GaSe, ultrathin sheet, uniaxial strain ε_yy = -1.5%, y in-plane and ⊥ shortest lattice vector by MACE-MPA-0 (machine-learned potential) => min. optical phonon freq. at Γ (imag. as negative) 57.28 cm⁻¹
γ-TiH (P42/mmc), (001)-plane biaxial strain: -1.5% by PBE => strain along the (001) plane normal 1.291 %
MoSeTe, sheet, +3% uniaxial strain along a shortest lattice vector, other dimensions held by PET-OMAD-S (machine-learned potential) (remark: without LO-TO splitting) => highest Γ-point phonon frequency 318 cm⁻¹
K3Ta2NbSe9 (P4/mmm) by MACE-MPA-0 (machine-learned potential) => formation energy -0.79 eV per atom
Al2PSb (R3m), +1% biaxial strain in the (0001) plane, other dimensions held by PBE (remark: without LO-TO splitting) => highest Γ-point phonon frequency 398 cm⁻¹
HfTiN (Pmn21), +1.6% uniaxial strain along [010] by LDA => electronic density of states near the Fermi level (within about 0.2 eV) 0.486 states/eV per atom
Cu2InGaO4 (P-3m1) by PBE => bulk modulus K 133 GPa
TaVO5 (Pmn21) by PBE => formation energy -2.57 eV per atom
LaYNb2O8 (C2) by LDA (remark: doubtful: it includes the strain energy of another functional's geometry) => formation energy -3.46 eV per atom
RbAu3Se2 (P-3m1) by PBE => lattice parameter a 6.284 angstrom, cell length c 5.636 angstrom, density ρ 7.189 g cm⁻³, ⟨d_NN⟩ 2.695 angstrom, shortest Se nearest-neighbour distance 2.474 angstrom, largest Se–ligand distance in the first coordination shell 2.474 angstrom [observed: a = 6.112 Å (single crystal, single-crystal diffraction)]
TaSi4C5 (R3m) by PET-OMat-S (machine-learned potential) => bulk modulus K 201 GPa
LiScF4 (R-3m), strained +3% in shear between [0001] and [1-100] by GW (G0W0 from PBE) => calculated direct gap E_g,dir 10.29 eV